Calculations on the (100) surface of WPd3 (Pmmn) (4.5 Å film) with DFT (r2SCAN) yield an electron work function of 5.1 eV.

With DFT (r2SCAN), we obtain for Bi1 La3 Sb3 Y1 (Immm) a calculated band gap E_g of 0.0 eV.

Calculations on a (110) slab of Pd3CuIn2 intermetallic (P4/mmm) (4.6-Å-thick slab) with DFT (PBEsol) (remark: doubtful) yield an electron work function of 4.6 eV.

Calculations on ScPdGa intermetallic (P-62m) with TASK yield a N(E) within ~0.2 eV of E_F of 0.545 states/eV per atom.

With rVV10, we obtain for Sb2 Se1 Te2 (P2/m) (remark: doubtful: it includes the strain energy of another functional's geometry) a formation enthalpy of -0.1 eV/atom.

Calculations on a neutral gold antisite on the gallium site in ScAuGa intermetallic (P-6m2) (relative to the pure elements, supercell of 36 atoms) with rev-vdW-DF2 (remark: doubtful: it includes the strain energy of another functional's geometry) yield an energy of formation of 0.3 eV.

Calculations on a neutral K vacancy in KLa2TaO6 (C2/m) (40-atom cell) with optB86b-vdW yield a net spin magnetic moment per cell of 0.997 μ_B and a largest single-site spin moment (m_max) of 0.096 μ_B.

Calculations on Ge2 Si5 Sn7 (Imm2) with hybrid DFT (HSE06) yield a N(E) within ~0.4 eV of E_F of 0.056 states/eV per atom.

With DFT (r2SCAN), we obtain for a niobium dopant on a molybdenum site in Ni2Mo3O8 (nickel molybdenum oxide) (P6_3mc) (1/6 substitution) a largest single-site spin moment (m_max) of 1.671 μ_B.

With TASK, we obtain for N2 O1 Ta1 Y1 (Pmc2_1) a calculated smallest direct gap of 3.586 eV. Measurements on N2 O1 Ta1 Y1 (alloy, Pnma) find a band gap of 2.1 eV (diffuse reflectance).

Calculations on a neutral vacant aluminum site (site 3 of 4) in IrCu2Al9 intermetallic (P4/mmm) (supercell size: 48 atoms) with DFT (r2SCAN) yield a N(E) within ~0.4 eV of E_F of 0.330 states/eV per atom.

With rev-vdW-DF2, we obtain for a neutral nitrogen interstitial defect in Hf2V3Co intermetallic (R-3m) (supercell size: 24 atoms) a N(E) within ~0.4 eV of E_F of 1.050 states/eV per atom.

Calculations on Pt2ZnGe2 (platinum zinc germanide) (P-3m1) with DFT (PBEsol) yield a lowest zone-centre optic mode frequency (negative when imaginary) of 44.19 cm-1.

Calculations on the (11-20) surface of Hg2Zn2S3Te (P3m1) (8.1 Å film) with DFT (LDA) yield an electron affinity of 4.4 eV.

With r²SCAN+D3(BJ), we obtain for a sheet of BiSbSeTe2 (Cm) (1 layer) (remark: doubtful) a valence band maximum below the vacuum level of 5.7 eV.

With DFT (PBEsol), we obtain for a (11-20) slab of Ru2CoCu intermetallic (P-6m2) (6.5-Å-thick slab) a N(E) within ~0.2 eV of E_F of 1.178 states/eV per atom, a spin polarisation near the Fermi level of 1.65 % and a largest single-site spin moment (m_max) of 1.665 μ_B.

With DFT (PBEsol), we obtain for a (100) slab of CaCo4As2 (calcium cobalt arsenide) (P4_2/mnm) (14.4-Å-thick slab) an electron work function of 4.5 eV.

Calculations on Sn substituting for Al in Ni5Al (Cmmm) (1 in 6) with hybrid DFT (HSE06) (remark: doubtful: it includes the strain energy of another functional's geometry) yield an energy of substitution of 1.2 eV.

With DFT (r2SCAN), we obtain for ordered Sr0.2Ca0.8S(100) surface (C2/m) (5.8-Å-thick slab) a calculated smallest direct gap of 1.223 eV.

Calculations on C2 Ge1 Hf4 Zn1 (P-6m2) with HSE12s yield a N(E) within ~0.4 eV of E_F of 0.311 states/eV per atom.

With DFT (PBEsol), we obtain for Mg5SSe4 (Immm) a B_0 of 67 GPa.

With hybrid DFT (HSE06), we obtain for a neutral vacant silicon site (site 7 of 8) in Ge1 Si11 (Fmm2) (36-site supercell, μ_Ge at the Ge-rich limit) (remark: doubtful: it includes the strain energy of another functional's geometry) an energy of formation of 4.1 eV.

With HSEsol, we obtain for an antimony dopant on a niobium site (site 2 of 2) in HfNb2V3N6 (hafnium niobium vanadium nitride) (P3m1) (1/8 substitution) a N(E) within ~0.4 eV of E_F of 0.228 states/eV per atom.

With DFT (r2SCAN), we obtain for a (100) slab of Sr5Zn2 intermetallic (C2/c) (9.1-Å-thick slab) an average nearest-neighbor distance of 3.240 Å, a film thickness t from the outermost nuclear positions of 7.870 Å and a shortest interatomic distance d_min of 3.207 Å.